Calculations on trigonal Ti12Al2SnPb (space group P3m1) with PBEsol yield a formation enthalpy of -0.25 eV/atom.

With HISS, we obtain for melilite-type Ba2FeGe2O7 (remark: doubtful) a calculated widest DOS gap near the Fermi level EF of 3.374 eV.

With HSE06, we obtain for rhombohedral In5Al2P5Sb2 (space group R3m) a calculated widest DOS gap near the Fermi level EF of 0.204 eV and a calculated energy gap between occupied and unoccupied states of 0.204 eV.

With N12, we obtain for a gallium-on-iron substitution in α-BFO (1 in 8) (remark: doubtful: it includes the strain energy of another functional's geometry) an energy of substitution of -1.78 eV.

Calculations on a neutral vacant tellurium site (3-fold site) in triclinic Ag2Te2Se (space group P-1) (30-atom cell) with HSE06 yield a calculated energy gap between occupied and unoccupied states of 0.000 eV.

In the lab, undoped Cu2CdGeSe4 (tetragonal stannite, I-42m) shows a band gap of 1.2 eV (single crystal, 300 K, optical absorption). With HSE06, we obtain for a silver-on-cadmium substitution in tetragonal copper cadmium germanium selenide (1 in 5) a calculated widest DOS gap near the Fermi level EF of 0.825 eV and a calculated energy gap between occupied and unoccupied states of 0.000 eV.

Calculations on the alpha-cristobalite beryllium fluoride(001) surface (8.3 Å film) with PBEsol yield a calculated band-gap energy of 6.95 eV.

Calculations on triclinic Ag4In4Se5S3 (space group P1) with r2SCAN yield a formation enthalpy of -0.55 eV/atom.

Calculations on the hexagonal HfNbCS(11-20) surface (space group P-6m2) (5.0 Å film) with r2SCAN yield a vacuum work function of 3.62 eV.

With r2SCAN, we obtain for a germanium-on-oxygen substitution in tetragonal copper(II) oxide (CuO) (space group P42/mmc) (1 in 16) a lattice parameter a of 2.949 Å, a lattice parameter c of 5.155 Å, an average distance from the dopant site to its 4 nearest neighbors of 2.257 Å and a change in cell volume per atom of 4.431 %.

With PBEsol, we obtain for a neutral vacant platinum site (site 2 of 2) in monoclinic Ba2Pt3 (space group C2/c) (30-atom cell) an electronic DOS in a window of about ±0.4 eV centered on the Fermi energy of 0.392 states/eV per atom.

Calculations on the (100) surface of ScTe4 (space group P4/mcc) (12.6 Å film) with OFR2 yield an E_vac − E_VBM of 5.15 eV.